Simulation summary

PtZrS4 (P2/m, monoclinic)
functional: PBE+D3(BJ)
remark: without LO-TO splitting
highest-frequency Γ mode without LO–TO splitting: 342 cm-1

MgH2O2, two-dimensional (2D) nanosheet
functional: DFT (r2SCAN)
remark: without LO-TO splitting
highest-frequency Γ mode without LO–TO splitting: 3921 cm-1

cubic gallium antimonide
functional: TPSS
remark: without LO-TO splitting
highest-frequency Γ mode without LO–TO splitting: 212 cm-1
measured: highest zone-centre phonon = 226 cm⁻¹ (by Raman scattering, on a bulk sample)

SnCoH3 (Cmcm)
functional: MACE-MPA-0 (machine-learned potential)
remark: without LO-TO splitting
highest-frequency Γ mode without LO–TO splitting: 2455 cm-1

GaInSb2 (P3m1, trigonal), under biaxial strain of -3% in the (10-10) plane, other dimensions fixed
functional: PET-MAD-S 1.6 (machine-learned potential)
remark: without LO-TO splitting
highest-frequency Γ mode without LO–TO splitting: 225 cm-1

SiSn (Pmma, orthorhombic), under biaxial strain of -3.6% in the (100) plane, other dimensions fixed
functional: vdW-DF-C09
remark: without LO-TO splitting
highest-frequency Γ mode without LO–TO splitting: 442 cm-1

lead dihydride (PbH2) (P4_2/mnm, tetragonal), pressure: 16 GPa
functional: PET-MAD-S 1.6 (machine-learned potential)
remark: doubtful: it relaxed to a cell whose proportions differ from the given one's by over 8%; without LO-TO splitting
highest-frequency Γ mode without LO–TO splitting: 1459 cm-1

rutile germania
functional: DFT-PBE
remark: without LO-TO splitting
highest-frequency Γ mode without LO–TO splitting: 787 cm-1
measured: highest zone-centre phonon = 870 cm⁻¹ (rutile, B2g Raman)